According to HSE06, PbGa2O4 (Ama2) (temperature: 300) has a κ_ph at 300 K along the most thermally conductive direction, from the BTE at the HSE06 level of 1.11 W/m·K, an average lattice thermal conductivity without isotope scattering at 300 K from the Boltzmann transport equation using HSE06 of 0.99 W/m·K, a proportion of heat-carrying phonon scattering due to 4-phonon interactions at 300 K (Peierls-Boltzmann equation, HSE06 hybrid functional) of 33.9 %, a thermal-conductivity-weighted median phonon mean free path at 300 K from HSE06 BTE calculations of 1.3 nm, a phonon thermal conductivity along a at 300 K from the BTE with HSE06 force constants of 1.00 W/m·K and a bb component of the lattice thermal conductivity tensor at 300 K (BTE with HSE06 force constants) of 1.11 W/m·K. According to DD-r2SCANH with spin-orbit coupling, MgCd2ZnSe4 (I-4) has an excess of the smallest direct bandgap over the fundamental bandgap at the DD-r2SCANH level of 0.00 eV. According to the Boltzmann equation for a metal (on r2SCAN's electron-phonon coupling, with PBEsol's spin-orbit correction), Th4N (Pm-3m) has a r2SCAN electron mean free path at 300 K, including any spin-orbit correction of 5.9 nm, an intrinsic (phonon-limited) resistivity ρ at 300 K of 27.64 μΩ-cm, a ρ(300 K) for 8 nm × 8 nm wire (r2SCAN, SOC-corrected where applicable) of 47.0 μΩ-cm, a r2SCAN Drude scattering time τ of electrons at 300 K, including any SOC correction of 9.3 fs, a resistivity anisotropy ρ_max/ρ_min (r2SCAN, with any spin-orbit correction) of 1.00 and a phonon-limited resistivity at 300 K along the most conductive direction (r2SCAN, with any spin-orbit correction) of 27.64 μΩ-cm. At the r2SCAN level, the Bi4Ta2O11 (101) surface (P-1) shows a surface energy per unit area of 0.52 J/m². At the r2SCAN+rVV10 level, Sr2Ca2Sb2O (I4/mmm) shows a ρ of 4.46 g/cm3, an energy above the convex hull of competing phases of -61 meV/atom and an E_coh of 4.32 eV per atom. At the r2SCAN level, the Mg3UN4 (021) surface (Cmmm) shows a surface energy per unit area of 0.81 J/m². According to r2SCAN, alpha-Zr (P6_3/mmc) has a heat of formation of 0.01 eV per atom. At the r2SCAN level, Cr3Si-type Ti3Pt shows a spectral bandwidth of optical hyperbolicity of 0.00 eV, a CIE 1976 a,b chroma of 12, a CIELAB L* of 83, a colour coordinate a* of -2, a colour coordinate b* of 11 and a lowest principal plasma energy of 3.08 eV. According to r2SCAN, Na3NiO3 (P-1) has a largest atomic magnetic moment of 1.80 μ_B, a saturation magnetization of 0.00 T and an energetic preference for ferromagnetism over the lowest-lying alternative ordering of -3 meV per magnetic atom. According to r2SCAN, Sc3Ni2Zn3 (Cmcm) has a ρ of 5.64 g/cm3, an energy above the convex hull of competing phases of 78 meV/atom, an E_coh of 3.61 eV per atom and a density of states at the Fermi energy of 0.71 per eV per atom. According to r2SCAN, Pd2TiIn (Fm-3m) has an atomic volume of 16.4 Å^3/atom. According to r2SCAN, the thortveitite-type Y2Si2O7 (110) surface has an ionization potential (IP) of 6.52 eV. At the r2SCAN+rVV10 level, Sr2Bi4Ti5O18 (Aea2) shows a magnetic moment per atom of 0.00 μB/atom. According to r2SCAN, Sr3Ga8 (Immm) has an atomic volume of 23.3 Å^3/atom. According to r2SCAN, half-Heusler MgNiSb has a product of bulk resistivity and electron mean free path of 10.4 10⁻¹⁶ Ω m², a product of bulk resistivity and mean free path along the most favourable axis of 10.4 10⁻¹⁶ Ω m², a resistivity times electron mean free path along the axis where the product is largest of 10.4 10⁻¹⁶ Ω m² and a current spin polarization P (majority minus minority) of 0.00 %. According to r2SCAN, Zn4SeS3 (R3m) has a lattice thermal conductivity κ_a at 300 K from r2SCAN BTE calculations of 19.40 W/m·K, a lattice contribution to the thermal conductivity along b at 300 K (Boltzmann transport, r2SCAN meta-GGA) of 19.40 W/m·K, a κ_L,c(300 K) from DFT (r2SCAN) + phonon BTE of 17.17 W/m·K, a cutoff MFP giving half of the total lattice thermal conductivity at 300 K by the BTE with the r2SCAN meta-GGA of 240.9 nm, a mean κ_lat at 300 K with no phonon–isotope scattering (r2SCAN phonon BTE) of 19.59 W/m·K and a 4ph scattering rate Γ_4ph normalised by the total rate for heat-carrying modes at 300 K (BTE with r2SCAN force constants) of 14.7 %. At the r2SCAN level, TiFeSb (F-43m) shows a proportion of the positive part of the thermal expansion coefficient α at 300 K cancelled by phonons with Grüneisen parameter γ < 0, from the r2SCAN functional of 0.00 % and a mean linear thermal expansion coefficient at 300 K within the full quasi-harmonic approximation (r2SCAN) of 10.5 ppm/°C. According to r2SCAN, hexagonal perovskite Ba5Nb4O15 has a lattice thermal conductivity κ_a at 300 K from r2SCAN BTE calculations of 2.92 W/m·K, a lattice contribution to the thermal conductivity along b at 300 K (Boltzmann transport, r2SCAN meta-GGA) of 2.92 W/m·K, a κ_L,c(300 K) from DFT (r2SCAN) + phonon BTE of 2.03 W/m·K, a cutoff MFP giving half of the total lattice thermal conductivity at 300 K by the BTE with the r2SCAN meta-GGA of 21.9 nm, a mean κ_lat at 300 K with no phonon–isotope scattering (r2SCAN phonon BTE) of 2.63 W/m·K and a 4ph scattering rate Γ_4ph normalised by the total rate for heat-carrying modes at 300 K (BTE with r2SCAN force constants) of 9.0 %. At the G0W0 with spin-orbit coupling level, CdInPS (R3m) shows a calculated energy band gap of 1.61 eV. At the HSE06+D3 level, ZnBeTe2 (I-42d) shows a magnetic moment per atom of 0.00 μB/atom. At the PBEsol level, hexagonal TaB2 shows an atomic volume of 9.0 Å^3/atom. As measured, it has a volume of 8.98 Å³/atom (diffraction). According to r2SCAN, DyFe5B2 (Immm) has a heat of formation of -0.23 eV per atom. According to r2SCAN, MnNi4Al3 (Im-3m) has a mean linear thermal expansion coefficient at 300 K within the full quasi-harmonic approximation (r2SCAN) of 12.1 ppm/°C, a proportion of the positive part of the thermal expansion coefficient α at 300 K cancelled by phonons with Grüneisen parameter γ < 0, from the r2SCAN functional of 0.00 % and an absolute difference between the r2SCAN mean linear thermal expansion coefficient at 300 K and 21 × 10⁻⁶/K of 9.5 ppm/°C. At the strained cells' stresses (r2SCAN+rVV10) level, Ag2SiS3 (P2_1/c) shows a longitudinal modulus used as AMSET input of 67 GPa. According to r2SCAN+rVV10, Ba2SnTe3 (C2/m) has a bulk modulus B of 34 GPa. According to optB86b-vdW, Ta3MoSe8 (Pm) has an atomic volume of 21.5 Å^3/atom. At the r2SCAN level, the K2Zn3SiAs4 (001) surface (Ibam) shows an ionization potential (IP) of 2.01 eV. At the HSE06 level, YCuW2O8 (P2/c) shows a calculated energy band gap of 2.04 eV. At the Boltzmann equation in r2SCAN+rVV10 level, La5AgSe8 (I-4) shows a mean fractional phonon linewidth at T = 300 K from r²SCAN Boltzmann transport calculations of 18.40 %. According to r2SCAN+rVV10, Zn5Se4S (R3m) has a lattice thermal conductivity κ_a at 300 K from r2SCAN BTE calculations of 15.99 W/m·K, a lattice contribution to the thermal conductivity along b at 300 K (Boltzmann transport, r2SCAN meta-GGA) of 15.99 W/m·K, a κ_L,c(300 K) from DFT (r2SCAN) + phonon BTE of 13.65 W/m·K, a cutoff MFP giving half of the total lattice thermal conductivity at 300 K by the BTE with the r2SCAN meta-GGA of 247.0 nm, a mean κ_lat at 300 K with no phonon–isotope scattering (r2SCAN phonon BTE) of 15.83 W/m·K and a 4ph scattering rate Γ_4ph normalised by the total rate for heat-carrying modes at 300 K (BTE with r2SCAN force constants) of 14.0 %. According to HSE06, Ca2SiSe4 (Pnma) has an atomic volume of 28.7 Å^3/atom. According to r2SCAN, LuIr2 (Fd-3m) has a heat of formation of -0.88 eV per atom.